{"formula": "Cu1 F8 Sb2", "sg": "C2/m", "xc": "r2SCAN+rVV10", "volume [Å³ per atom]": 15}
{"formula": "Ba6 Ga4 O15 Y2", "sg": "P2/c", "xc": "r2SCAN", "volume [Å³ per atom]": 16}
{"formula": "Nb1 Sc3", "sg": "Pmm2", "xc": "r2SCAN", "volume [Å³ per atom]": 22}
{"formula": "Co3 Pt12 V1", "sg": "P4/mmm", "xc": "r2SCAN", "volume [Å³ per atom]": 15}
{"formula": "Ir1 Mo2 Ta3", "sg": "P4/mmm", "xc": "r2SCAN", "volume [Å³ per atom]": 16}
{"formula": "As3 Ge1 Mg1 Rh6", "sg": "P-6m2", "xc": "r2SCAN", "volume [Å³ per atom]": 15}
{"formula": "Cd2 Cl9 Cs3 Cu1", "sg": "P-3m1", "xc": "r2SCAN+rVV10", "volume [Å³ per atom]": 27}
{"formula": "In6 S19 Sn8", "sg": "P1", "xc": "r2SCAN", "volume [Å³ per atom]": 23}
{"formula": "NbNi2Pt8", "sg": "C2/m", "xc": "r2SCAN", "volume [Å³ per atom]": 15}
{"formula": "Au2 P4 Sr1", "sg": "Fddd", "xc": "r2SCAN", "volume [Å³ per atom]": 22}
{"formula": "Ag2 As1 Cr2 S6", "sg": "C2/m", "xc": "r2SCAN", "volume [Å³ per atom]": 20}
{"formula": "Ni4 Pt3 Rh2", "sg": "C2/m", "xc": "r2SCAN", "volume [Å³ per atom]": 13}
{"formula": "Ba1 O4 Pa1 Rb1", "sg": "I4mm", "xc": "r2SCAN", "volume [Å³ per atom]": 19}
{"formula": "Cu1 Sr3", "sg": "Cmcm", "xc": "r2SCAN+rVV10", "volume [Å³ per atom]": 41}
{"formula": "Cu3 S4 Sn1", "sg": "I-42m", "xc": "r2SCAN", "volume [Å³ per atom]": 19}
{"formula": "V11Ga", "sg": "Immm", "xc": "r2SCAN", "volume [Å³ per atom]": 14}
{"formula": "Ba1 O3 Se1", "sg": "P21/c", "xc": "r2SCAN", "volume [Å³ per atom]": 18}
{"formula": "Na4Mn3US8", "sg": "R-3m", "xc": "r2SCAN", "volume [Å³ per atom]": 20}
{"formula": "Nb1 Ni6 W1", "sg": "Pmm2", "xc": "r2SCAN", "volume [Å³ per atom]": 12}
{"formula": "Ir1 La2", "sg": "P42/mnm", "xc": "r2SCAN", "volume [Å³ per atom]": 34}
{"formula": "Ti3FeNi2", "sg": "Cmmm", "xc": "r2SCAN", "volume [Å³ per atom]": 13}
{"formula": "Na2USe3", "sg": "C2/m", "xc": "r2SCAN+rVV10", "volume [Å³ per atom]": 26}
{"formula": "CaPtO3", "sg": "Pnma", "xc": "r2SCAN", "volume [Å³ per atom]": 12, "observed": "CaPtO3 (Cmcm): volume = 11.40 Å³/atom (diffraction)"}
{"formula": "Na4CeTb3S8", "sg": "R-3m", "xc": "r2SCAN", "volume [Å³ per atom]": 23}